Simulation summary

1. Cs2In7Sb [P-4m2]: DFT-r2SCAN volume 33.2 Å³ per atom
2. Sc2MgO [R-3m]: DFT-r2SCAN volume 17.2 Å³ per atom
3. Mg2InSbN4 [Pc]: DFT-r2SCAN volume 14.0 Å³ per atom
4. Gd3WO6(BO3) [P6_3]: DFT-r2SCAN volume 12.2 Å³ per atom
5. ordered V3Ge0.5Si0.5 [Pm-3]: DFT-r2SCAN volume 13.0 Å³ per atom
6. La4Pd3Te [P63/mmc]: r2SCAN+rVV10 volume 29.0 Å³ per atom
7. ErFe6Ga6 [Immm]: DFT-r2SCAN volume 14.1 Å³ per atom
8. Cu2Mg(PO4)2 [P2_1/c]: r2SCAN+U volume 12.0 Å³ per atom
9. MgB4 (magnesium tetraboride) [Pnma]: DFT-r2SCAN volume 8.9 Å³ per atom [experiment: volume 9.04 Å³/atom (diffraction)]
10. TlPr3O6 [Ia-3]: DFT-r2SCAN volume 17.2 Å³ per atom
11. Ba12Ir2Au5 [Pm]: DFT-r2SCAN volume 37.1 Å³ per atom
12. Ca3Sn2N2 [P2_1/m]: DFT-HSE06 volume 21.5 Å³ per atom